Computed values

Q: What does r2SCAN give for VMoCl6 [P-31m]?
A: The magnetic moment per atom is 0.62 μB/atom.

Q: What does PBEsol0 give for zinc-blende GaP (+1% (110) biaxial strain)?
A: The computed energy gap is 2.77 eV.
As measured, unstrained GaP (F-43m) has a band gap of 2.27 eV.

Task: estimate the PBE result for CuFe [P6̄m2].
Answer: magnetic moment per atom 1.25 μB/atom
When CuFe (alloy, Fm-3m) is measured, the saturation moment per atom is 1.162 μB (0 K, saturation magnetization).

Task: estimate the PBE result for Ba2TiSnO6 [Pmm2] (-0.5% biaxial strain in the (010) plane) (remark: doubtful).
Answer: m_h* (harmonic average over directions) 1.116 m_0

Q: What does MACE-MPA-0 (machine-learned potential) give for KTaO₃ [Pm3̄m] (+2.4% equibiaxial strain in (111), other strain components zero) (remark: without LO-TO splitting)?
A: The maximum zone-center phonon frequency (no LO-TO splitting) is 446 cm-1.
When unstrained KTaO3 (Pm-3m) is measured, the highest zone-centre phonon is 543 cm⁻¹ (powder, 300 K, infrared reflectivity).

Task: estimate the PBEsol result for Ca₃Hf₃Cd₂C₂ [P4̄m2] (+1.5% (001) biaxial strain).
Answer: cell volume per atom 21.1 Å³ per atom

Q: What does PBEsol give for ordered Sc₀.₅In₀.₅N [R3̄m] (pressurized to 8 GPa)?
A: The softest optical mode frequency at q = 0 (negative if unstable) is 150.1 cm-1 and the mean electronic dielectric constant ε_∞ is 8.850.

Q: What does GFN1-xTB (tight binding) give for ordered In₀.₁₂₅Ga₀.₇₅Al₀.₁₂₅N [P4̄2m] (+2.4% (001) biaxial strain)?
A: The cell volume per atom is 13.6 Å³ per atom.

Task: estimate the LDA (VWN) result for half-Heusler HfPtGe [F-43m].
Answer: m_h* (harmonic average over directions) 0.314 m_0

Task: estimate the PET-OMat-S (machine-learned potential) result for KNiF3 [P4/mmm].
Answer: cell volume per atom 13.5 Å³ per atom

Task: estimate the PBE result for HfZrTi2W8 [P3m1] (+2.4% biaxial strain in the (0001) plane).
Answer: near-Fermi-level density of states (DOS, window half-width ≈ 0.4 eV) 0.591 states/eV per atom, energy relative to the unstrained structure 22.64 meV atom⁻¹ and ⟨σ_∥⟩ (tension positive) 8.096 GPa

Task: estimate the PBE result for CaV₂O₆ [Fm3̄m] (constrained to the CaTa₂O₆ lattice).
Answer: bulk elastic modulus 79 GPa
When CaV2O6 (C2/m) is measured, the bulk modulus is 49.1 GPa (powder, high-pressure synchrotron X-ray diffraction).

Task: estimate the PBEsol result for Sn₃STe₂ [I4/mmm].
Answer: theoretical density 6.198 g/cm³, average nearest-neighbour interatomic distance 2.952 Å, cell length a 4.341 Å, cell length c 18.29 Å and average distance from the Sn site to its 6 nearest neighbors 3.069 Å

Task: estimate the PBEsol result for SnGeO4 [Cmmm] (+0.5% biaxial strain in the (001) plane).
Answer: computed E_g^dir 0.879 eV

Task: estimate the SevenNet-l3i5 (machine-learned potential) result for Na₂PtZn [P4/mmm] (remark: without LO-TO splitting).
Answer: maximum zone-center phonon frequency (no LO-TO splitting) 313 cm-1

Task: estimate the HSE06 result for rock-salt SrSe [Fm-3m].
Answer: computed E_g^dir 3.688 eV
In experiments on SrSe (Fm-3m), the smallest direct gap is 4.47 eV (NaCl structure, 2 K, at X).

Q: What does rSCAN give for ordered Ba₀.₅Sr₀.₅HfO₃ [R3m] (remark: doubtful)?
A: The m_h* (harmonic average over directions) is 1.246 m_0.

Task: estimate the rev-vdW-DF2 result for α-GeS.
Answer: bulk elastic modulus 32 GPa
Measurements on it find a bulk modulus of 40.7 GPa (alpha-SnS type).

Q: What does revPBE give for MnMoSi₂ [P2₁]?
A: The near-Fermi-level density of states (DOS, window half-width ≈ 0.2 eV) is 0.752 states/eV per atom, the spin polarization around the Fermi energy is -1.90 % and the maximum atom-resolved spin moment is 1.852 μB.

Q: What does PET-OMAD-S (machine-learned potential) give for ordered Sn₀.₅Ge₀.₅Se₀.₇₅Te₀.₂₅ [P4/mmm]?
A: The softest optical mode frequency at q = 0 (negative if unstable) is -110.0 cm-1.

Task: estimate the PET-OMat-S (machine-learned potential) result for Fe3Co2Pd [P4/mmm].
Answer: G_H 68.66 GPa, modulus of elasticity (Hill average) 182.0 GPa, C11 231.9 GPa, C12 126.8 GPa, C13 152.3 GPa and C33 239.0 GPa

Q: What does EAM (force field) give for Fe2PtNi [Cmmm] (-3% biaxial strain in the (010) plane)?
A: The energy relative to the unstrained structure is 8.875 meV atom⁻¹ and the ⟨σ_∥⟩ (tension positive) is -4.438 GPa.

Task: estimate the WC result for ordered Ga₀.₅Al₀.₅ [Cm].
Answer: cell volume per atom 17.0 Å³ per atom

Q: What does MACE-MPA-0 (machine-learned potential) give for OsCoNiSi₆ [P3m1] (remark: without LO-TO splitting)?
A: The maximum zone-center phonon frequency (no LO-TO splitting) is 352 cm-1.